* cubic Al2FeRu (Fm-3m): PBEsol+DMFT long-time d-shell moment in the paramagnet (maximum over sites) 0.982 μ_B, largest equal-time local magnetic moment of any d shell 1.885 μ_B
* Bi2O2BrI, neutral Bi-on-I antisite in a sheet, 24-atom cell: SOGGA (remark: doubtful) WF 5.60 eV
* Sr4CaCdN2Bi2 (P4/mmm): r²SCAN E_form -0.95 eV atom⁻¹
* tetragonal AuRu2Y3 (P4/mmm), Li_Au center, 1 in every 4 substituted: r2SCAN+SOC ΔE_sub 1.58 eV
* KCoCl3, (10-10) film, about 12 Å thick (on the ordered crystal's own axes): GGA-PBEsol net magnetic moment μ 0.60 μ_B/atom
* Cd3HgSe4 (Pm), neutral Se vacancy (site 3 of 4), 32-atom cell: r²SCAN average nearest-neighbor outward relaxation at the defect site -0.064 Å, maximum host-atom displacement 0.838 Å
* Ag8Cu8PO11 (C222): AM05 DOS within ~0.4 eV of EF 0.324 states/eV per atom
* tetragonal PtZnCaGe2 (I-4m2), Sc_Ca center, 1 in every 5 substituted: r2SCAN+SOC DOS within ~0.4 eV of EF 0.283 states/eV per atom
* monoclinic Mo5V4 (C2/m): r²SCAN unit-cell edge length a 9.328 Å, cell length b 4.312 Å, lattice parameter c 7.995 Å, density 8.669 g/cc, average nearest-neighbor distance 2.640 Å, cell angle beta (conventional cell) 125.5 degrees
* tetragonal PdPt6Ru (P4/mmm), Cu_Pd center, 1 in every 4 substituted: HSE06 DOS within ~0.4 eV of EF 0.947 states/eV per atom
* ZrS2, sheet: MS0 electron affinity 5.13 eV
* cubic TaLi3O4 (I-43m), Zn_Li center, 1 in every 12 substituted: r²SCAN computed maximum gap around the Fermi energy 3.310 eV, computed energy gap between occupied and unoccupied states 0.585 eV; vs measured: undoped TaLi3O4 (alloy, Fm-3m): band gap = 4.65 eV
* KNbO3 (Amm2), neutral Nb-on-K antisite, 30-atom cell, from the pure elements: GGA-PBEsol formation energy 2.95 eV
* BaCdOS (P63mc), (11-20) surface, 8.3 Å film: GGA-PBEsol ionization potential (IP) 4.60 eV
* TaAl6, (101) film, about 8 Å thick ({771} on the underlying cubic axes), with Cu for the outermost Al: GGA-PBEsol average nearest-neighbor distance 2.657 Å, separation of the outermost nuclei along the surface normal 7.109 Å, distance from a substituted site to the nearest host atom in the film 2.483 Å
* L12 Cu3Al: GGA-PBEsol DOS within ~0.4 eV of EF 0.299 states/eV per atom
* AgZn2GaSe4 (Pm): HSE06 computed maximum gap around the Fermi energy 0.547 eV, computed energy gap between occupied and unoccupied states 0.547 eV
* orthorhombic ZnBeS2 (Pmc2_1): r2SCAN+D3(BJ) electron band mass 0.39 m₀
* MnNi3Ga (C2/c): r²SCAN net magnetic moment μ 0.93 μ_B/atom
* trigonal TaSi2 (P3_112), Sn_Si center, 1 in every 18 substituted: GGA-PBEsol ΔE_sub 1.70 eV
* (110) orthorhombic PdLa2Ca surface (Pnma), slab thickness = 9.0 Å: r2SCAN-L DOS within ~0.2 eV of EF 1.303 states/eV per atom
* rhombohedral Ni3TiSi8 (R-3m), Co_Ni center (site 2 of 2), 1 in every 12 substituted: r²SCAN DOS within ~0.4 eV of EF 0.325 states/eV per atom
* (001) Ni surface, slab thickness = 12.1 Å: PET-OMat-S (machine-learned potential) specific surface energy 2.45 J m⁻²; vs measured: Ni (Fm-3m): mean surface energy = 1.9 J/m²
* tetragonal Co4La2Ge3As (P4mm), Ge_Co^{0} center (next to 2 As and 2 Ge), calculated in a cell of 30 atoms: GGA-PBEsol DOS within ~0.4 eV of EF 0.755 states/eV per atom, electron spin polarization in an energy window around EF 7.80 %, total magnetization of the cell 5.055 μ_B, maximum atom-resolved spin moment 0.577 μ_B
* trigonal GaIn2P2As (P-3m1), Sn_As center, 1 in every 4 substituted: BEEF-vdW (remark: doubtful) ΔE_sub 0.18 eV
* TlNbOF4 (C2), (100) surface, 9.3 Å film: HISS computed band-gap energy 5.66 eV
* trigonal TaWVC3 (P3m1), Sn_V center, 1 in every 4 substituted: LDA (remark: doubtful: it includes the strain energy of another functional's geometry) ΔE_sub 5.52 eV
* post-perovskite IrCaO3, S_O center (4-fold site), 1 in every 18 substituted: rVV10 (remark: doubtful: it includes the strain energy of another functional's geometry) ΔE_sub 3.19 eV
* orthorhombic GaCo3Hf3 (Cmcm): GGA-PBEsol DOS within ~0.4 eV of EF 0.812 states/eV per atom
* (100) tetragonal CuNi2Co surface (I4/mmm), slab thickness = 5.2 Å: LDA specific surface energy 3.05 J m⁻²
* InZnAu4Sr, slab model of the (100) surface, ca. 7 Å thick, outermost gold exchanged for platinum: HSE06 DOS within ~0.2 eV of EF 0.360 states/eV per atom
* YCuAl (P-62m): LDA DOS within ~0.4 eV of EF 0.565 states/eV per atom